Computed values

Formula & Space group & Case & Theory & Remark & Volume [Å³ per atom] & expt. \\
\hline
Cu4SiGeTe6 & Cm & - & PBEsol & - & 25.8 & - \\
CsKIn$_{2}$F$_{6}$ & R3 & +1.6% biaxial strain in the (10-10) plane & PBEsol & - & 19.7 & - \\
Mn$_{3}$Bi & Cmcm & - & r2SCAN & - & 19.5 & - \\
SrLaAsSe & P21/m & - & PET-MAD-S 1.6+D3(BJ) (machine-learned potential) & - & 29.9 & - \\
Cu6SnMoS8 & F-43m & - & PBEsol & - & 19.2 & - \\
Ba$_{3}$Mn$_{2}$O$_{3}$S$_{4}$ & P6$_{3}$ & - & r2SCAN & - & 22.1 & - \\
zinc diarsenide (ZnAs$_{2}$) & I4$_{1}$22 & - & PBEsol & - & 20.8 & ZnAs2 (P21/c): volume 23.29 Å³/atom (diffraction) \\
M-carbon (C) & C2/m & - & CHGNet 0.3.0 (machine-learned potential) & - & 6.0 & C (Fd-3m): volume 5.67 Å³/atom (293 K, diffraction) \\
CuNbSe3 & R-3 & - & PBEsol & - & 19.7 & - \\
Ga$_{2}$BN$_{2}$Sb & P3m1 & - & rev-vdW-DF2 & - & 14.2 & - \\
CdZn3S4 & I-42m & - & Stillinger-Weber (force field) & - & 21.0 & - \\
Na2TlInBr4 & Imma & - & PBEsol & - & 30.5 & - \\
Fe3Pd4 & C2/m & - & PET-OMat-S (machine-learned potential) & - & 14.1 & - \\
Hf3TiSe5Te3 & P3m1 & +2.4% uniaxial strain along [1-100] & r2SCAN+D3(BJ) & - & 26.6 & - \\
C$_{2}$Cl$_{4}$N$_{3}$Bi & Cmcm & - & LDA & - & 18.9 & - \\
TlMgSbBr6 & P-31m & - & SCAN+rVV10 & doubtful: it relaxed to a cell whose proportions differ from the given one's by over 8% & 33.6 & - \\